Calculated properties

Calculations on ThNp3O4Se4 in I4mm with MACE-MPA-0 (machine-learned potential) yield a cell volume per atom of 18.1 A^3/atom.
Calculations on GaIn4B3Sb8 in P3m1, #156 with r2SCAN yield a cell volume per atom of 27.6 A^3/atom.
Calculations on ScRbCs2F6 in Fm-3m, #225 with PBEsol yield a cell volume per atom of 20.3 A^3/atom.
With PBEsol, we obtain for NiPd3Co3 in R3m, #160 a cell volume per atom of 12.4 A^3/atom.
Calculations on Au8AgCuBa4Sb6 in I-42m, #121 with r2SCAN yield a cell volume per atom of 25.6 A^3/atom.
Calculations on Zn2CoMn in I4/mmm, #139 with PBEsol yield a cell volume per atom of 12.2 A^3/atom.
Calculations on RbHgBr3 in C2/m with PET-OMat-S (machine-learned potential) yield a cell volume per atom of 40.6 A^3/atom.
Calculations on NpCs2Br6 in Fm-3m, #225 with PBEsol yield a cell volume per atom of 36.6 A^3/atom.
With SevenNet-l3i5 (machine-learned potential), we obtain for cherepanovite (rhodium monoarsenide) a cell volume per atom of 16.0 A^3/atom. Experimentally, it has a volume of 15.09 Å³/atom (diffraction).
With GFN1-xTB (tight binding), we obtain for Al4AsP3 in Pm-3m, #221 a cell volume per atom of 17.0 A^3/atom.
Calculations on Al2Rb2SeS3 in Pm, #6 with r2SCAN yield a cell volume per atom of 32.5 A^3/atom.
Calculations on Sr2TiNbB8 in Immm with r2SCAN yield a cell volume per atom of 11.1 A^3/atom.